Calculated properties

At the DFT (PBE) level, monoclinic Sn2Pt2S7Se (space group Cm) (-3% [010] uniaxial strain, lateral dimensions fixed) shows an electron band mass of 0.44 m_e. At the WC level, monoclinic Ga (space group C2/c) (remark: doubtful: it includes the strain energy of another functional's geometry) shows an energy relative to the I-43d phase of -2.43 meV atom⁻¹. At the TASK level, rock-salt GeSe (space group Fm-3m) shows a computed band-gap energy of 0.27 eV. In the lab, GeSe (orthorhombic, Pnma) shows a band gap of 1.16 eV. At the GLLB-SC level, Cu3TaTe4 (space group P-43m) shows a computed band-gap energy of 1.84 eV. At the PBE+D3(BJ) level, AlB7N8 (space group Cm) (at 1 GPa) shows a computed band-gap energy of 1.75 eV. At the HSE06@PBE level, SiO2 (space group Pccn) (+1.6% biaxial strain in the (100) plane) shows a computed direct gap Eg,dir of 7.376 eV. In the lab, unstrained SiO2 (P42/mnm) shows an optical gap of 8.75 eV (single crystal, 290 K, optical absorption threshold). According to DFT-LDA, cubic MnMo (space group Pm-3m) has an average DOS within approximately ±0.2 eV of the Fermi level of 1.466 states/eV per atom, a ⟨vF⟩ of 3.388 10⁵ m/s, a Voigt–Reuss–Hill shear modulus of 68.69 GPa, a Young's modulus (Voigt–Reuss–Hill average) of 191.6 GPa, an elastic stiffness constant C11 of 365.4 GPa and an elastic stiffness constant C12 of 272.4 GPa. At the PBE+U level, rhombohedral Ba4MnRe2O12 (space group R-3m) shows an a-axis lattice constant of 5.806 angstrom and a unit-cell edge length c of 28.20 angstrom. At the r2SCAN+rVV10 level, trigonal Ta2WMoSe8 (space group P3m1) (biaxially strained by -3% in the (0001) plane) shows an average DOS within approximately ±0.4 eV of the Fermi level of 0.361 states/eV per atom. According to DFT (PBEsol), Fe (space group Fm-3m) has a bulk modulus of 317 GPa. Experiment gives Fe (phase not stated) a bulk modulus of 173.1 GPa (293 K, cubic, from single-crystal elastic constants). According to PET-OMAD-S+D3(BJ) (machine-learned potential), Bi2SbTe3 (space group P3m1) has an elastic stiffness constant C44 of 40.42 GPa, a VRH Poisson's ratio of 0.324, a longitudinal wave speed cL in a polycrystal of 2.903 km/s, a polycrystalline transverse sound velocity of 1.483 km/s and a ΘD (elastic) of 157.8 K. According to DFT (PBEsol), monoclinic In4GaAlP6 (space group Cm) (remark: without LO-TO splitting) has a highest-frequency Γ mode without LO–TO splitting of 404 1/cm. According to DFT (PBE), orthorhombic RuCo3Si8 (space group Cmmm) (at 10 GPa) has an a-axis lattice constant of 7.495 angstrom, a unit-cell parameter b of 10.93 angstrom, a unit-cell edge length c of 3.731 angstrom, a D_calc of 5.459 g/cm3, an average nearest-neighbor distance of 2.285 angstrom and a shortest Co–neighbor distance in the first coordination shell of 2.246 angstrom. According to DFT (PBE), TiMoN (space group I41md) has an average DOS within approximately ±0.2 eV of the Fermi level of 0.872 states/eV per atom. At the WC level, tetragonal Sr2MnFeO6 (space group P4/mmm) shows a magnetization M of 0.65 μB per atom. According to DFT-LDA, monoclinic ZrTi3Si4 (space group Pm) (+1% (001) biaxial strain, out-of-plane dimension fixed) has an average DOS within approximately ±0.2 eV of the Fermi level of 0.303 states/eV per atom, a strain energy of 2.873 meV atom⁻¹ and a mean in-plane stress σ∥ (positive = tensile) of 3.751 GPa.